Computed values

Q: What does LDA give for tetragonal W5MoNb2Ta4 (I4mm)?
A: The mean density of states in a window of roughly ±0.4 eV centred on E_F is 0.732 states/eV per atom.

Task: estimate the LDA result for cubic Ni2P (Fm-3m).
Answer: volume 11.3 Å³/atom
Experimentally, Ni2P (P-62m) has a volume of 11.17 Å³/atom (diffraction).

Task: estimate the PBEsol result for triclinic SnSi5C6 (P1).
Answer: average bond length from Sn to its 2 closest atoms 2.159 angstrom

Task: estimate the HSE12s result for orthorhombic GaZn2Cu (Pmm2).
Answer: volume 14.6 Å³/atom

Task: estimate the WC result for NbCu2 (Immm).
Answer: heat of formation 0.11 eV per atom

Q: What does MACE-MPA-0 (machine-learned potential) give for monoclinic Bi5Ti2S12 (C2/m) (remark: without LO-TO splitting)?
A: The highest-frequency Γ mode without LO–TO splitting is 330 cm^-1.

Q: What does r2SCAN0 give for Ta2WO8 (Cm)?
A: The calculated bandgap is 4.01 eV.

Q: What does HISS give for orthorhombic ZnMg4S2Se3 (Imm2) (+1.5% biaxial strain in the (001) plane)?
A: The calculated bandgap is 4.06 eV.

Q: What does PBEsol give for Mn4Al3Si (P4/mmm) (+2.25% biaxial strain in the (001) plane, other dimensions held)?
A: The mean density of states in a window of roughly ±0.2 eV centred on E_F is 0.832 states/eV per atom, the spin polarisation near the Fermi level is -68.51 %, the maximum site-projected spin moment is 2.026 μB, the ΔE vs. the undeformed cell is 13.16 meV per atom and the average in-plane stress (tensile positive) is 7.522 GPa.

Q: What does OFR2 give for orthorhombic CrMnB2 (Amm2) (on the lattice of WCrB2)?
A: The magnetic moment is 0.71 μB/atom.

Task: estimate the r2SCAN result for Hf2V3Pt (R-3m) (-0.75% uniaxial strain along [0001]).
Answer: volume 16.2 Å³/atom

Q: What does r2SCAN give for tetragonal ZnCs2Cl2Br2 (I4/mmm)?
A: The lowest zone-center optical phonon frequency (negative if imaginary) is -79.98 cm^-1, the relative permittivity ε_r (electronic contribution, averaged over directions) is 2.998, the long-wavelength refractive index n_∞ averaged over polarisation directions is 1.732 and the extraordinary minus ordinary refractive index is -0.019.

Q: What does AM05 give for CdHgZn2S4 (Cm) (remark: doubtful: it includes the strain energy of another functional's geometry)?
A: The heat of formation is -0.53 eV per atom.

Q: What does r2SCAN give for tetragonal ZnCu2Hf (P4/mmm)?
A: The volume is 15.0 Å³/atom.

Q: What does PBEsol give for Sr2Mn2SnGe (Imma) (remark: not the ground state)?
A: The average bond length from Ge to its 4 closest atoms is 2.532 angstrom.

Task: estimate the r2SCAN+SOC result for Cs2SrFeO6 (Fm-3m) (remark: not the ground state).
Answer: maximum site-projected spin moment 2.698 μB and maximum absolute local orbital moment 0.005 μB